Simulation summary

1. Na4SeSO8 (F222, No. 22), N substitutional on O (4-fold site), 1 in every 16 substituted: r²SCAN a 6.021 angstrom, cell parameter along the b axis 9.966 angstrom, c 12.44 angstrom, mean dopant–nearest-neighbour distance 1.730 angstrom, change in average atomic volume 1.287 %
2. GeSi2C2Sn (P3m1, No. 156), Al substitutional on Ge, 1 in every 4 substituted: GGA-PBE DOS within ~0.4 eV of EF 0.141 states/eV per atom
3. GaAlN2 (R3m, No. 160), Sn substitutional on Ga (site 2 of 4), x_Sn = 8.33%: HSE06+D3(BJ) (remark: doubtful: the moment doesn't fit the electron count, so bands are partly filled on this k-mesh) calculated max. energy gap near EF 2.916 eV, calculated HOMO-LUMO gap 0.000 eV, net spin magnetic moment per cell 0.778 μB, max. atomic spin moment ms 0.126 μB
4. Ge2N2O (Cmc2_1, No. 36): DFT-LDA atomic volume 13.5 Å^3/atom; vs experiment: volume = 13.68 Å³/atom (diffraction)
5. Sc2In2AlN5 (C2/m, No. 12): GGA-PBE me* 0.52 m0
6. CsCl-type RuSi (Pm-3m), neutral Si-on-Ru antisite, 32-atom cell: GGA-PBE mean radial displacement of the defect's first coordination shell (positive outward) 0.045 angstrom, largest displacement magnitude among host-lattice atoms 0.045 angstrom
7. Ba2Sn (Pnma, No. 62): MACE-MPA-0 (machine-learned potential) atomic volume 43.4 Å^3/atom
8. PtNiSi2(010) slab (Pmc2_1, No. 26), film thickness 11.7 Å: GGA-PBEsol DOS within ~0.2 eV of EF 0.499 states/eV per atom
9. PbSnO2 (P4mm, No. 99), isolated sheet, 3L: rev-vdW-DF2 average nearest-neighbor distance 2.277 angstrom, thickness d from the bottommost to the topmost atom 12.55 angstrom, average interlayer distance d 5.081 angstrom
10. silica, thin (10-10)-oriented layer, thickness of about 7 Å, with substitution of the outermost O by S: GGA-PBEsol average nearest-neighbor distance 1.700 angstrom, thickness d from the bottommost to the topmost atom 7.032 angstrom, distance from a substituent to the closest unsubstituted atom of the slab 2.241 angstrom
11. In2SeS (R3m, No. 160), isolated sheet, 1-layer: PET-OMAD-S+D3(BJ) (machine-learned potential) cleavage energy Ecl 0.48 J m⁻²
12. RuFeBr6 (R3): rev-vdW-DF2 (remark: doubtful) DOS within ~0.2 eV of EF 1.170 states/eV per atom, spin polarization ratio near the Fermi energy 6.27 %, max. atomic spin moment ms 3.521 μB
13. ZrPtSi2 (Pmn2_1, No. 31), neutral Pt antisite on the Zr site, 32-atom supercell, referenced to the pure elements: GGA-PBEsol E_f 2.26 eV
14. AlAs (I-4m2), neutral Al interstitial, under -1% of biaxial strain in the (001) plane, 32-atom cell: DFT-LDA calculated max. energy gap near EF 0.314 eV, calculated HOMO-LUMO gap 0.000 eV; vs experiment: undoped AlAs (F-43m): band gap = 2.2 eV (0 K)
15. CoTe (P63/mmc), (10-10) surface, 13.3 Å film: GGA-PBEsol DOS within ~0.2 eV of EF 0.776 states/eV per atom
16. YAu4Ag (F-43m), neutral Ag-on-Y antisite, 24-atom cell, from the pure elements: DFT-LDA (remark: doubtful: it includes the strain energy of another functional's geometry) E_f 3.29 eV
17. Na3As-type sodium antimonide(10-10) slab, film thickness 4.6 Å: WC ionisation energy 2.76 eV; vs experiment: Na3Sb (P63/mmc): ionisation energy = 3.1 eV (film, effective photoemission threshold of photocathode)
18. Co2PtNi3Si6 (Pm, No. 6), neutral Co antisite on the Si site (site 2 of 6), 24-atom supercell, referenced to the pure elements: GGA-PBE E_f 1.61 eV
19. Li4Zn4As3P (P-43m, No. 215), C substitutional on P, 1 in every 4 substituted: GGA-PBE a 5.869 angstrom, ⟨d⟩ from the doped site to its 8 NNs 2.271 angstrom, change in average atomic volume -2.406 %
20. ceria (CeO2) (Fm-3m), Zr substituting for Ce, 1 in 8: SevenNet-0 (machine-learned potential) ΔE_sub 0.73 eV
21. InGaAs2 (P-4m2, No. 115), neutral In vacancy (site 1 of 2), 24-atom supercell, referenced to the pure elements: GGA-PBE (remark: doubtful: it includes the strain energy of another functional's geometry) E_f 2.39 eV
22. Ru3Ga(0001) slab (P6_3/mmc, No. 194), film thickness 6.5 Å: RPBE DOS within ~0.2 eV of EF 1.195 states/eV per atom, spin polarization ratio near the Fermi energy -19.21 %, max. atomic spin moment ms 0.356 μB
23. NiMoP2 (P63/mmc): GGA-PBE DOS within ~0.2 eV of EF 0.281 states/eV per atom
24. Mg2Hg2S3Se (R3m), (11-20) surface, 10.5 Å film: PBE+D3(BJ) (remark: doubtful: it includes the strain energy of another functional's geometry) surface energy γ 0.54 J m⁻²
25. Si2N2O (Cmc21), C substituting for N, 1 in 12: mBJ net spin magnetic moment per cell 1 μB, max. atomic spin moment ms 0.424 μB
26. WMo3N4 (P-3m1, No. 164): GGA-PBEsol DOS within ~0.4 eV of EF 0.394 states/eV per atom
27. V2SnPtS4Se4, sheet: PET-OMat-S (machine-learned potential) (remark: doubtful: the cell and its end members may not have kept one structure) E_mix (reference: VSnS2Se2 and VPtS2Se2 sheets of the same type) 6.636 meV atom⁻¹
28. 2H-WSSe (P63mc), sheet, 1 layer: GGA-PBE (remark: doubtful) electron affinity (EA) 3.94 eV
29. germanium-III(001) slab, 5.4 Å layer with hydrogen surface passivation: PET-OMat-S (machine-learned potential) surface energy γ relative to the bulk crystal and gas-phase H2 0.341 J m⁻²
30. inverse Heusler Mn2RuSi(110) slab (F-43m, No. 216), film thickness 8.1 Å: GGA-PBEsol (remark: doubtful) average nearest-neighbor distance 2.437 angstrom, distance between the top and bottom atomic planes of the slab 6.253 angstrom, shortest interatomic distance 2.389 angstrom
31. CoNiB (Fmmm), (110) surface, 7.2 Å film: GGA-PBE work function 4.70 eV
32. B2NP (P3m1, No. 156), neutral P antisite on the N site, supercell size: 36 atoms: GGA-PBEsol calculated HOMO-LUMO gap 0.120 eV